Computed values

Compound & Space group & System & Method & Remark & Result & measured \\
\hline
Pt5Lu & P6/mmm, hexagonal & - & r2SCAN & - & density 17.82 g/cm³; mean distance to the nearest neighbour 2.724 Å; lattice constant a 5.273 Å; lattice constant c 4.452 Å; mean distance from the Pt site to its first shell of neighbours 2.677 Å & - \\
Al2In2B3N7 & Imm2, orthorhombic & - & vdW-DF-C09 & doubtful: it includes the strain energy of another functional's geometry & formation energy -0.82 eV per atom & - \\
Sn2Cu3NiCo2 & Pm, monoclinic & - & SevenNet-0 (machine-learned potential) & - & lowest optical phonon at the zone centre (negative if imaginary) 84.29 cm⁻¹ & - \\
VNi2Ga & P21/m & - & PBEsol & - & volume 11.7 Å³ per atom & VNi2Ga (Fm-3m): volume 12.23 Å³/atom (diffraction) \\
ordered Sn0.75Ge0.25Te & Pmmm, orthorhombic & - & WC & doubtful: it includes the strain energy of another functional's geometry & energy relative to the P2/c order 2.202 meV/atom & - \\
hafnon (HfSiO4) & - & uniaxial ε_[110] = +1.5%, ε_⊥ = 0 & PET-OMAD-S (machine-learned potential) & - & energy relative to the unstrained cell 2.157 meV/atom; uniaxial stress, positive in tension 4.258 GPa & - \\
Sn4Ni6Pd & P3m1, trigonal & - & PET-OMat-S (machine-learned potential) & - & volume 15.4 Å³ per atom & - \\
CoFeCrYC & Pmmm, orthorhombic & - & PET-OMat-S (machine-learned potential) & - & formation energy 0.02 eV per atom & - \\